Q: What does vdW-DF-C09 give for Al₄Te₂SeS in P3m1?
A: The volume is 27.1 Å³/atom.

Task: estimate the GGA-PBEsol result for TaGe in Fm3̄m.
Answer: volume 17.6 Å³/atom

Q: What does PET-OMAD-S (machine-learned potential) give for TaNb₄N₅ in R3̄m?
A: The volume is 10.5 Å³/atom.

Task: estimate the PET-OMat-S (machine-learned potential) result for GaAl₄As₅ in R3m (under biaxial strain of -0.5% in the (112̄0) plane).
Answer: volume 23.4 Å³/atom

Task: estimate the PET-OMat-S (machine-learned potential) result for In₂GaN₃ in P3m1 (under biaxial strain of -1.5% in the (0001) plane).
Answer: volume 14.3 Å³/atom

Q: What does LDA give for SnSi₂Ge₃ in Imm2 (-3% [010] uniaxial strain)?
A: The volume is 22.5 Å³/atom.

Q: What does MACE-MPA-0 (machine-learned potential) give for Zn4S3O in P3m1 (+2% biaxial strain in the (0001) plane)?
A: The volume is 18.7 Å³/atom.

Q: What does MACE-MPA-0 (machine-learned potential) give for Ge3Si7 in R3m (at 3 GPa)?
A: The volume is 20.5 Å³/atom.

Task: estimate the GGA-PBE result for NaHSeO₄ in P2₁/c.
Answer: volume 13.9 Å³/atom
In experiments on it, the volume is 13.01 Å³/atom (diffraction).

Q: What does PET-OMat-S (machine-learned potential) give for ScVGe₄ in F222 (under biaxial strain of +1% in the (010) plane)?
A: The volume is 16.9 Å³/atom.

Task: estimate the PET-OMat-S (machine-learned potential) result for In3Ga2P5 in R3m.
Answer: volume 24.2 Å³/atom

Q: What does GGA-PBE give for NaLi₂F₃ in I4/mmm (+1% [001] uniaxial strain)?
A: The volume is 10.2 Å³/atom.

Q: What does r²SCAN give for zinc-blende AlAs in F-43m?
A: The volume is 22.9 Å³/atom.
Measurements on it find a volume of 22.67 Å³/atom (diffraction).

Task: estimate the GFN1-xTB (tight binding) result for W₃MoSe₈ in Pmm2.
Answer: volume 19.0 Å³/atom

Task: estimate the PBEsol+D3 result for CdZn₄SSe₄ in Imm2.
Answer: volume 22.6 Å³/atom

Task: estimate the PBE+D3(BJ) result for cubic SrF2 in Fm-3m (+1.2% biaxial strain in the (110) plane).
Answer: volume 16.9 Å³/atom
In the lab, unstrained SrF2 (Fm-3m) shows a volume of 16.26 Å³/atom (diffraction).

Q: What does r²SCAN give for Mg₅HgS₃Te₃ in P3m1?
A: The volume is 28.4 Å³/atom.

Q: What does SevenNet-0 (machine-learned potential) give for Be₃AlPBi₂ in P6̄m2 (pressurized to 8 GPa)?
A: The volume is 18.2 Å³/atom.

Task: estimate the r²SCAN result for Ga₂TeS in Fmmm.
Answer: volume 25.5 Å³/atom

Task: estimate the rev-vdW-DF2 result for GeSb₂S₂Te₂ in R3̄m.
Answer: volume 25.8 Å³/atom

Q: What does PET-MAD-S 1.6 (machine-learned potential) give for Mo₆GaAs in Pm3̄ (under biaxial strain of -1% in the (001) plane)?
A: The volume is 14.9 Å³/atom.

Q: What does CHGNet 0.3.0 (machine-learned potential) give for HfTiSi₂ in Pmc2₁?
A: The volume is 16.2 Å³/atom.

Task: estimate the PET-OMat-S (machine-learned potential) result for AlCu in P4/mmm (remark: doubtful: it relaxed to a cell whose proportions differ from the given one's by over 8%).
Answer: volume 13.3 Å³/atom
Measurements on AlCu (C2/m) find a volume of 14.03 Å³/atom (diffraction).

Task: estimate the GGA-PBE result for γ-TiH in P42/mmc (at 7.5 GPa).
Answer: volume 9.5 Å³/atom